Simulation summary

LiZr2NiIn (space group Cmmm) by PET-OMat-S (machine-learned potential) => cell volume per atom 18.6 Å3/atom
ordered Si0.5Sn0.5 (space group P63/mmc) by PET-OMAD-S (machine-learned potential) => cell volume per atom 22.1 Å3/atom
high-temperature hexagonal CsCuCl3 (space group P63/mmc), at 3 GPa by DFT (PBE) => cell volume per atom 24.5 Å3/atom [measured: CsCuCl3 (P6122) at ambient pressure: volume = 26.94 Å³/atom (diffraction)]
Au2HgGeS4 (space group I-42m) by DFT (PBEsol) => cell volume per atom 22.3 Å3/atom
La2NiAlO6 (space group P4/mmm) by DFT (PBEsol) => cell volume per atom 10.8 Å3/atom
PbGe3 (space group P-4m2) by SevenNet-l3i5 (machine-learned potential) => cell volume per atom 28.3 Å3/atom
SrAlGeH (space group P3m1) by DFT (PBE) => cell volume per atom 20.0 Å3/atom
CdSn3O4 (space group Pmm2), pressure: 1.5 GPa by r²SCAN+D3(BJ) => cell volume per atom 16.3 Å3/atom
ScB2P3 (space group Cmcm) by DFT-LDA => cell volume per atom 13.5 Å3/atom
Mn2PtGa (space group Pmmm) by DFT (PBEsol) => cell volume per atom 13.5 Å3/atom
LiPt4Au2Cd (space group Pmmm) by DFT (PBE) => cell volume per atom 16.4 Å3/atom
cubic Laves phase HfV2 by SevenNet-0 (machine-learned potential) => cell volume per atom 16.3 Å3/atom [measured: volume = 16.87 Å³/atom (diffraction)]